{"formula": "CaF2-type NiSi2", "xc": "DFT-PBEsol", "volume [Å^3/atom]": 13.0, "measured": "volume = 13.17 Å³/atom (diffraction)"}
{"formula": "MnCoNi2 intermetallic", "sg": "#47", "xc": "MEAM (force field)", "volume [Å^3/atom]": 11.3}
{"formula": "B1 CsI", "xc": "DFT (LDA)", "volume [Å^3/atom]": 52.1, "measured": "CsI (Pm-3m): volume = 47.62 Å³/atom (diffraction)"}
{"formula": "Nb5Te2S2", "sg": "#12", "xc": "DFT-PBEsol", "volume [Å^3/atom]": 18.5}
{"formula": "Na4GeO3", "sg": "Cc", "xc": "SevenNet-0 (machine-learned potential)", "volume [Å^3/atom]": 15.6}
{"formula": "indium gallium aluminum nitride In2Ga3AlN6", "sg": "#8", "xc": "DFT-PBEsol", "volume [Å^3/atom]": 12.5}
{"formula": "InAl2P2As", "sg": "#156", "xc": "MACE-MPA-0 (machine-learned potential)", "volume [Å^3/atom]": 23.4}
{"formula": "strontium hafnium ruthenium oxide Sr2HfRuO6", "sg": "#87", "xc": "DFT-PBE", "volume [Å^3/atom]": 13.2}